Simulation summary

[HSE06] RbBa3(N3)Te3 [P21/m]: calculated band gap = 2.42 eV
[r²SCAN] CaYS2 [R-3m]: calculated band gap = 0.00 eV
[HSE06] Ag3RhCl6 [R-3]: calculated band gap = 2.72 eV
[HSE06] Li2TiTeO6 [P-31c]: calculated band gap = 4.20 eV [experimental value: Li2TiTeO6 (Pnn2): band gap = 3.67 eV]
[r²SCAN] Rb5GdO4 [I-4m2]: calculated band gap = 0.91 eV
[HSE06] TlCl3 [Pnnm]: calculated band gap = 2.44 eV
[DD-r2SCANH] hexagonal BN: calculated band gap = 6.73 eV [experimental value: band gap = 6.4 eV (hexagonal, approximate)]
[r²SCAN] Th2O2Te [I4/mmm]: calculated band gap = 0.00 eV
[r2SCAN+rVV10] Mg3Ga2S6 [R3]: calculated band gap = 2.57 eV
[HSE06] 2H delafossite AuAlO2: calculated band gap = 1.79 eV
[r2SCAN+rVV10] TlAgTe [Pnma]: calculated band gap = 0.84 eV
[r²SCAN] LuHfCu4 [P4/mmm]: calculated band gap = 0.00 eV
[r²SCAN] δ-WC: calculated band gap = 0.00 eV [experimental value: band gap = 0 eV (a metal, no gap)]
[HSE06] AgCuBeI4 [I-4]: calculated band gap = 3.53 eV
[r²SCAN] SmMg2Si2 [P4/mmm] (remark: 4f levels left out): calculated band gap = 0.00 eV
[HSE06] TiSiSe [Pnma]: calculated band gap = 0.00 eV
[HSE06] NaAgBr2 [R-3m]: calculated band gap = 3.56 eV
[DD-r2SCANH with spin-orbit coupling] ThNI [P4/nmm]: calculated band gap = 4.05 eV
[HSE06] α-HfNI: calculated band gap = 2.63 eV
[r²SCAN] KCu5S3 [P4/nbm]: calculated band gap = 0.17 eV
[HSE06] ordered PbI0.5Br2.5 [Pc]: calculated band gap = 2.75 eV
[HSE06] zircon-type TiSiO4: calculated band gap = 4.38 eV
[r²SCAN] Li3GaGeO5 [C2/m]: calculated band gap = 4.80 eV
[DD-r2SCANH with spin-orbit coupling] ordered Mg0.5Hg0.5O [R-3m]: calculated band gap = 3.72 eV
[r²SCAN] YCu2 [Imma]: calculated band gap = 0.00 eV [experimental value: band gap = 0 eV (a metal, no gap)]
[r²SCAN] YAlO3 [Pnma]: calculated band gap = 6.26 eV
[DD-r2SCANH with spin-orbit coupling] ordered Sr0.25Ca0.75O [R-3m]: calculated band gap = 6.40 eV
[HSE06+D3] Cs2O [P-3m1]: calculated band gap = 2.36 eV [experimental value: Cs2O (R-3m): optical gap = 1.65 eV (an indirect edge, at 4.2 K, by optical absorption)]
[HSE06+D3] sulvanite-type Cu3TaTe4: calculated band gap = 1.65 eV
[r2SCAN+rVV10] Lu4C2PI [P-6m2]: calculated band gap = 0.00 eV
[PBE] CsNi3Sn5 [P6/mmm]: calculated band gap = 0.00 eV
[HSE06] Pb2HgO2Cl2 [C2/m]: calculated band gap = 3.19 eV